Calculated properties

Task: estimate the HSE03 result for the (0 1 0) surface of monoclinic Fr₂Na₃I₅ (C2/m) (slab thickness = 9.9 Å).
Answer: calculated direct band gap 3.661 eV

Task: estimate the r²SCAN result for rhombohedral CaZnPH (R3̄m).
Answer: electron band mass 0.43 mₑ

Q: What does HSE06 give for orthorhombic Pd₂Al (Pnma)?
A: The electronic density of states near the Fermi level (within about 0.4 eV) is 0.299 states/eV per atom.

Q: What does PBEsol give for a neutral vacancy on the iron sublattice (13-fold site) in hexagonal Fe₆BGe₂ (P6̄2m) (27-atom simulation cell)?
A: The average outward relaxation of the first-neighbor shell around the defect is -0.030 Å and the maximum displacement of a host atom from its unrelaxed position is 0.116 Å.

Task: estimate the r²SCAN result for the (1 0 0) surface of monoclinic Pt₂NiCu₃ (C2/m) (slab thickness = 3.9 Å).
Answer: surface energy per unit area 2.2 J/m^2

Q: What does SevenNet-0 (machine-learned potential) give for substitutional indium on the ruthenium site in tetragonal Ru₂IrCuAl₂ (P4/mmm) (on 1 of 8 sublattice sites)?
A: The substitutional energy is -0.8 eV.

Q: What does PBEsol+SOC give for the (112̄0) surface of rhombohedral Tl₂MnSnCl₆ (R3̄) (slab thickness = 3.7 Å) (remark: not the ground state)?
A: The VBM depth below vacuum is 5.2 eV.

Q: What does r²SCAN give for the (0001) surface of rhombohedral Ti₃W₄ (R3̄m) (slab thickness = 12.7 Å)?
A: The electronic density of states near the Fermi level (within about 0.2 eV) is 0.798 states/eV per atom.

Q: What does r2SCAN+rVV10 give for the (001) surface of K2NiF4 (I4/mmm) (19.4 Å film) (remark: not the ground state)?
A: The surface energy per unit area is 0.3 J/m^2.

Q: What does TASK give for BaNb2O6 (C2/m)?
A: The calculated direct band gap is 4.579 eV.
In experiments on BaNb2O6 (C2221), the band gap is 3.84 eV (powder, diffuse reflectance).

Task: estimate the HSE06 result for a neutral vacancy on the indium sublattice in tetragonal NiAuIn₄ (P4/mmm) (24-atom simulation cell).
Answer: electronic density of states near the Fermi level (within about 0.4 eV) 0.333 states/eV per atom

Task: estimate the r²SCAN result for the (10-10) surface of Sr2PtIn6 (P-3m1) (5.7 Å film).
Answer: mean nearest-neighbour distance 2.912 Å, z_max − z_min of the slab's atomic positions 3.550 Å and shortest nearest-neighbor distance 2.723 Å

Task: estimate the HSE06 result for a neutral aluminum-on-nickel antisite in trigonal Pt₃NiAl₅ (P3m1) (36-atom simulation cell).
Answer: electronic density of states near the Fermi level (within about 0.4 eV) 0.355 states/eV per atom

Q: What does HSE06 give for tetragonal Na₅AsO₄Te (P4/nmm)?
A: The average volume per atom is 20 A^3/atom.

Q: What does r²SCAN give for Mg substituting for Zn in BaZn3P3 (Pm-3n) (1 in 12)?
A: The average nearest-neighbor distance at the 4-coordinate dopant site is 2.497 Å and the per-atom volume change ΔV/V_0 is 1.594 %.

Q: What does DD-RSH-CAM give for monoclinic ZrIBr (Cm)?
A: The calculated band gap E_g is 0.8 eV.